GaAl2PSb2 [Imm2, no. 44] | PET-OMat-S+D3(BJ) (machine-learned potential) | volume per atom: 25.8 Å³ per atom
YCuS2 (yttrium copper sulfide) [Pnma, no. 62] | HSE06 hybrid DFT | volume per atom: 20.9 Å³ per atom; vs measured: volume 21.06 Å³/atom (diffraction)
CaZn2O3 (calcium zinc oxide) [Immm, no. 71] | HSE06 hybrid DFT | volume per atom: 11.7 Å³ per atom
LaGaSe2 (lanthanum gallium selenide) [Cmcm, no. 63] | r2SCAN meta-GGA | volume per atom: 27.6 Å³ per atom
Rh-Ni-Pt compound RhNiPt3 [Cm, no. 8] | DFT (PBEsol) | volume per atom: 13.9 Å³ per atom
antiperovskite Sr3SnO [Pm-3m] | HSE06 hybrid DFT | volume per atom: 27.6 Å³ per atom
Ta4Ga2N (tantalum gallium nitride) [Pbam, no. 55] | r2SCAN meta-GGA | volume per atom: 15.4 Å³ per atom
Be3SeS2 [C2/m] | rev-vdW-DF2 | volume per atom: 16.6 Å³ per atom
TiMoC [I41md] | r2SCAN meta-GGA | volume per atom: 12.9 Å³ per atom
Hf6CO2 [P-31m, no. 162] | vdW-DF3-opt1 | volume per atom: 15.2 Å³ per atom
Mg-Pt-In-Al compound Mg4Pt2InAl [P-6m2, no. 187] | DFT (PBEsol) | volume per atom: 18.5 Å³ per atom
MgCuO2 [P4/mmm] | r²SCAN-L | volume per atom: 9.3 Å³ per atom
Mo-Al compound MoAl [P4/nmm, no. 129] | SevenNet-l3i5 (machine-learned potential) | volume per atom: 15.4 Å³ per atom
Mg2Cd3STe4 [Imm2, no. 44] | r2SCAN meta-GGA | volume per atom: 32.2 Å³ per atom
IrCoGe2 [P4/mmm] | DFT (PBEsol) | volume per atom: 13.2 Å³ per atom
Cu-Pt-Ag compound Cu4PtAg4 [I4/mmm, no. 139] | r2SCAN meta-GGA | volume per atom: 14.6 Å³ per atom
Ag-Pd-Al compound Ag7PdAl [Imm2, no. 44] | DFT (PBEsol) | volume per atom: 16.2 Å³ per atom
Ti3Fe5RuSi3 (titanium iron ruthenium silicide) [Imm2, no. 44] | DFT (PBEsol) | volume per atom: 11.5 Å³ per atom
HfFeB4 (hafnium iron boride) [Cmmm, no. 65] | GAM | volume per atom: 8.2 Å³ per atom
Y-Rh-Zn-Cd compound YRhZnCd3 [R3m, no. 160] | SOGGA | volume per atom: 18.4 Å³ per atom
Al7P4As3 [R3] | revTPSS | volume per atom: 21.6 Å³ per atom
BiAsS3 [Pnma, no. 62] | r2SCAN meta-GGA | volume per atom: 24.8 Å³ per atom
Mg2NiO3 (magnesium nickel oxide) [P-3m1, no. 164] | DFT (PBEsol) | volume per atom: 9.2 Å³ per atom
Sr4In2Au6Sn3Ge5 [Fmm2] | DFT (PBEsol) | volume per atom: 23.0 Å³ per atom
anticotunnite Mg2Si | r2SCAN meta-GGA | volume per atom: 19.5 Å³ per atom; vs measured: Mg2Si (Fm-3m): volume 21.34 Å³/atom (diffraction)
Na2GaAlO4 (sodium gallium aluminum oxide) [I-4, no. 82] | vdW-DF3-opt2 | volume per atom: 12.6 Å³ per atom
Nb-Cr compound Nb3Cr [Fm-3m, no. 225] | MACE-MPA-0 (machine-learned potential) | volume per atom: 16.5 Å³ per atom
Zr-In-Al compound Zr3In2Al [P4/mmm, no. 123] | r2SCAN meta-GGA | volume per atom: 21.0 Å³ per atom
wolframite-type MgMoO4 | MACE-MPA-0 (machine-learned potential) | volume per atom: 11.4 Å³ per atom; vs measured: MgMoO4 (C2/m): volume 13.23 Å³/atom (293 K, diffraction)
Y2Mn3FeGe4 [C222] | DFT (PBEsol) | volume per atom: 16.0 Å³ per atom
La2GaTe (lanthanum gallium telluride) [Cmcm, no. 63] | SevenNet-l3i5 (machine-learned potential) | volume per atom: 31.4 Å³ per atom
SrNiF6 (strontium nickel fluoride) [R-3m, no. 166] | DFT (PBEsol) | volume per atom: 12.1 Å³ per atom; vs measured: volume 12.02 Å³/atom (diffraction)